compound	symmetry	system	method	remark	calculated lowest direct bandgap [eV]	experiment
W2MoS6	-	sheet, +2.4% uniaxial strain in its plane, at right angles to a shortest lattice vector	HSE06@PBE	-	2.318	-
WSeS	P-6m2, no. 187	-	GFN1-xTB (tight binding)	-	1.790	WSeS (alloy, P63/mmc): optical gap 1.77 eV (1 layer, micro-photoluminescence peak)
Mg6S2Se3Te	P3m1, no. 156	-	GGA-PBE	-	1.643	-
CuPt-ordered Ga2PAs	R3m	+1.6% uniaxial strain along [0001]	HSE	-	1.503	GaP0.5As0.5 (alloy, F-43m): smallest direct gap 2.04 eV (polycrystal, 1e+17 carriers per cm³, 300 K, electroreflectance)
Ag4OS	P-43m, no. 215	-	GGA-PBEsol	-	0.798	-
Sn4PtSe10	P-3m1	-	vdW-DF-cx	doubtful: the gap is so narrow that the bands may be crossed or inverted	0.965	-
CaMg2AsBi	P3m1, no. 156	-	GW (G0W0@PBE)	-	1.131	-
ordered CdSe0.25Te0.75	P3m1, no. 156	biaxial ε∥ = -1%, (0001) plane	HSE06@PBE	-	0.999	-
NiKPS4	P4_2/mnm, no. 136	biaxial ε∥ = +3%, (001) plane	TPSS	-	0.987	-
SnSSe	P2/m, no. 10	uniaxial [001] strain of +2%	DFT-LDA	-	0.753	-
MoTeSe	R3m, no. 160	biaxial ε∥ = +3%, (0001) plane	HSE	-	1.610	-
GaAlN2	P3m1	at 12 GPa	HSE06@PBE	-	4.701	-
GeSiO4	Cmmm	+2% uniaxial strain along [010]	GGA-PBEsol	-	2.502	-
SnAl2BaO6	R32, no. 155	-	HSE06@PBE	-	1.727	-
KAg2I3	Cmcm	-	PBE+rVV10L	-	2.054	-
AlScGaInO6	R3, no. 146	-	GGA-PBE	-	2.903	-